At the mBEEF level, Mo3SSe2Te3 in P3m1 (remark: doubtful: it includes the strain energy of another functional's geometry) shows an energy of formation of -0.22 eV per atom. At the HSE06 hybrid DFT level, Ti3Au2NiInAl2 in Amm2 shows a density of states within about 0.2 eV of the Fermi level of 0.409 states/eV per atom. According to HSE06 hybrid DFT, InGa2Al3As6 in P3m1 (on the lattice of InGa2Al3P6) has a calculated smallest direct gap of 1.573 eV. According to HSE06 hybrid DFT, chalcopyrite AgGaTe2 has a calculated band gap of 1.18 eV. In the lab, it shows a band gap of 1.32 eV (chalcopyrite, direct). At the DFT (PBEsol) level, In2TeSSe in Cc (remark: without LO-TO splitting) shows a top optical phonon of 313 cm⁻¹. According to rVV10, CS2 in C2/c has a lowest optical phonon at the zone centre (negative if imaginary) of 62.50 cm⁻¹. At the WC level, LuCuIn3 in I4mm shows a density of states within about 0.2 eV of the Fermi level of 0.258 states/eV per atom. At the HSE06 hybrid DFT level, Ga2Al4AsSb5 in P3m1 shows an energy of formation of -0.31 eV per atom. At the HSE06+BSE level, NaSrSeCl in R3m shows a refractive index at 589 nm with excitons of 2.150. According to PET-OMAD-S (machine-learned potential), defect chalcopyrite ZnGa2Se4 has an elastic constant C44 of 37.31 GPa, a highest zone-centre vibration of the computed cell of 253.3 cm⁻¹, a Poisson's ratio (Hill average) of 0.230, a longitudinal speed of sound in a polycrystal of 3.823 km/s, a transverse speed of sound in a polycrystal of 2.265 km/s and an elastic Debye temperature of 260.7 K. According to r2SCAN+D3(BJ), akimotoite (MgSiO3) has a volume of 8.7 Å³ per atom. In experiments on MgSiO3 (R-3), the volume is 8.75 Å³/atom (diffraction). At the TASK level, Sc2S2Se in Immm (+2% uniaxial strain along [001], other dimensions held) shows a calculated band gap of 2.18 eV. According to WC, LaYCdZn in P4mm has an energy of formation of -0.34 eV per atom. At the DFT (PBEsol) level, LaCuP2 in I-4m2 shows an energy of formation of -0.92 eV per atom. According to MACE-MPA-0 (machine-learned potential), Cr6AlGa2C3 in C2/m has a bulk modulus of 195 GPa. At the RPA@r2SCAN level, Mo2VRh in P4/mmm shows an energy of formation of 0.03 eV per atom.